1. CdZn5SeTe5 in P3m1: PBEsol theoretical min. direct gap 0.419 eV
2. In3Ga3P5As in P3m1, +1.5% shear strain between [1-100] and [0001]: PBEsol (remark: doubtful: the gap is so narrow that the bands may be crossed or inverted) theoretical min. direct gap 0.056 eV
3. rock-salt barium selenide in Fm-3m, (001) in-plane biaxial strain of +1.6%: HSE06 theoretical min. direct gap 3.226 eV [observed: unstrained BaSe (NaCl structure, Fm-3m): smallest direct gap 3.66 eV (2 K, at X)]
4. trigonal ordered Ge0.25Si0.75O2 in P3, under biaxial strain of +2.4% in the (0001) plane, other dimensions fixed: PBE0@PBE theoretical min. direct gap 7.356 eV
5. tetragonal Al2HfO6Pb in P4/mmm, pressurized to 4 GPa: r²SCAN theoretical min. direct gap 3.535 eV
6. rhombohedral scandium(III) chloride (ScCl3) in R-3, (0001) in-plane biaxial strain of +3%: HSE06+D3(BJ) theoretical min. direct gap 5.378 eV
7. hexagonal zinc(II) selenide, (0001) in-plane biaxial strain of +1%: LDA theoretical min. direct gap 0.900 eV [observed: unstrained ZnSe (wurtzite, P63mc): band gap 2.8 eV (300 K, direct)]
8. monoclinic lithium metazirconate in C2/c: HSE06 theoretical min. direct gap 5.576 eV [observed: smallest direct gap 5.5 eV (powder, UV-vis diffuse reflectance)]